Calculated properties

muriate of potash (KCl), (001) slab, 9.3 Å thin film
functional: PBEsol
electron affinity: 1.22 eV
lab value: KCl (Fm-3m): electron affinity 0.413 eV

trigonal GeMg₂Se₃ [P3̄m1], (112̄0) slab, 3.9 Å thin film
functional: PBEsol
electron affinity: 3.35 eV

CuPt-ordered InGaP2 [R3m], (11-20) surface, 4.1 Å film
functional: LDA
electron affinity: 3.93 eV

rocksalt lead(II) selenide, (001) slab, 15.3 Å thin film
functional: r²SCAN
electron affinity: 3.61 eV
lab value: PbSe (Fm-3m): electron affinity 4.2 eV

rutile (titania), (110) slab, 6.4 Å thin film
functional: rVV10
electron affinity: 5.17 eV
lab value: TiO2 (rutile, P42/mnm): electron affinity 4 eV (single crystal, derived from Au barrier height, assuming effective mass 9 m0, Au Schottky barrier)

monoclinic WMoSe₃Te [C2/m], sheet, thickness of 2 layers
functional: rev-vdW-DF2
electron affinity: 3.86 eV

monoclinic InGaSSe [Cm], sheet, thickness of 2 layers
functional: PBE+D3(BJ)
remark: doubtful
electron affinity: 4.24 eV

orthorhombic GeSiO₄ [Cmmm], (010) slab, 6.1 Å thin film
functional: PBE
electron affinity: 5.91 eV

tetragonal KCdSb [P4/nmm], (100) slab, 11.9 Å thin film
functional: LDA
electron affinity: 3.46 eV

alpha-quartz SiO2 [P3221], (0001) surface, 5.5 Å film
functional: HSE06
electron affinity: 4.33 eV
lab value: SiO2 (phase not stated): electron affinity 0.9 eV

vacancy-ordered double perovskite Rb2SnBr6 [Fm-3m], (111) surface, 12.3 Å film
functional: rSCAN
electron affinity: 4.83 eV

gallium(III) nitride (GaN), (101̄0) slab, 5.6 Å thin film
functional: HSE06@PBE
electron affinity: 3.63 eV
lab value: electron affinity 4.06 eV ((10-10) face, scanning tunnelling spectroscopy in vacuum)